Simulation summary

Pb2SeTe (P4/mmm), at 1.5 GPa by r²SCAN -> calculated direct band gap 0.320 eV [experiment: PbSe0.5Te0.5 (alloy, Fm-3m) at ambient pressure: band gap 0.3 eV (300 K, optical gap)]
magnesium zinc oxide (Mg<sub>3</sub>ZnO<sub>4</sub>) (Cmmm), under biaxial strain of -3% in the (001) plane by HSE06@PBE -> calculated direct band gap 5.689 eV
HfPbSi<sub>2</sub>N<sub>4</sub>O<sub>2</sub> (P1) by GW (G0W0@PBEsol) -> calculated direct band gap 2.471 eV
NaNbO<sub>2</sub>S (P4/mmm), 20 GPa by B3LYP+D3(BJ) -> calculated direct band gap 2.118 eV
wurtzite BAs, under biaxial strain of +2.4% in the (0001) plane by HSE06@PBE -> calculated direct band gap 2.380 eV [experiment: unstrained BAs (F-43m): smallest direct gap 4.12 eV (298 K, ellipsometry)]
tungsten molybdenum telluride (WMoTe<sub>4</sub>) (P-6m2) by GW (G0W0@PBE) -> calculated direct band gap 1.290 eV
In2AlP2As (Imm2), on the lattice of In2GaP2As by HSE06@PBE -> calculated direct band gap 1.960 eV
zinc sulfide (ZnS) (P6<sub>3</sub>mc), 12 GPa by HSEsol -> calculated direct band gap 3.942 eV [experiment: ZnS (4H, P63mc) at ambient pressure: band gap 3.85 eV]
Ga<sub>2</sub>AlPAs<sub>2</sub> (Imm2), under biaxial strain of -1% in the (001) plane by HSE06@PBE -> calculated direct band gap 1.892 eV
CdI2-type HfSe<sub>2</sub> by HSE -> calculated direct band gap 2.219 eV [experiment: smallest direct gap 2.02 eV (1T, reflectivity)]
calcium cadmium phosphide (CaCd<sub>2</sub>P<sub>2</sub>) (P-3m1), 1.5 GPa by PBE+D3 -> calculated direct band gap 1.078 eV [experiment: CaCd2P2 (P-3m1) at ambient pressure: band gap 1.58 eV (powder, photoluminescence)]
TiSiO<sub>4</sub> (P2), under biaxial strain of +3.6% in the (001) plane by PBE+D2 -> calculated direct band gap 3.671 eV